DFT results

non-SCC DFTB+LJ (tight binding) gives a sheet of BN (Fmm2) (5 layers) a computed Eg (direct) of 3.775 eV. In experiments on BN (hexagonal (h-BN), P63/mmc), the smallest direct gap is 6.4 eV (film, 300 K, photocurrent spectroscopy). LDA gives Ba₄Se₃S₅ (P1, no. 1) a formation energy per atom of -1.53 eV/atom.